Compound; Space group; Case; Theory; Calculated bandgap energy [eV]; experiment
zinc-blende GaAs; -; -; HSE06 hybrid DFT; 1.4; band gap 1.43 eV (zincblende)
α-GeTe; -; at 0.5 GPa; HSE06@PBE; 0.7; GeTe (R3m) at ambient pressure: optical gap 0.5 eV
Ta1 Ti1 W2; P4/mmm, #123; -; r2SCAN meta-GGA; 0.0; -
rock-salt SrS; -; -; HSE06@PBE; 3.5; band gap 4.1 eV
rutile GeO2; P42/mnm; +0.75% biaxial strain in the (001) plane; PW91; 1.5; unstrained GeO2 (rutile, P42/mnm): band gap 4.68 eV (10 K, optical absorption)
bcc W; -; -; PBE+SOC; 0.0; band gap 0 eV (a metal, no gap)
ordered AlSb₀.₅P₀.₅; P-4m2, #115; -; HSE06 hybrid DFT; 1.2; -
cooperite (PtS); -; -0.5% [001] uniaxial strain; GLLB-SC; 1.3; unstrained PtS (P42/mmc): optical gap 0.8 eV (298 K)
tetragonal PbTiO₃; P4mm, #99; -2.4% biaxial strain in (001), no Poisson relaxation; GGA-PBEsol; 1.6; -
ordered Sc₀.₅In₀.₅N; R-3m, #166; -; TPSS; 1.9; -
Na3As-type Na₃Sb; -; -; GW (G0W0@PBE); 1.0; band gap 1.1 eV (hexagonal, Na3As type, n-type)
C1 Li2 N2; I4/mmm, #139; -1% [001] uniaxial strain; GW (G0W0@PBEsol); 5.9; -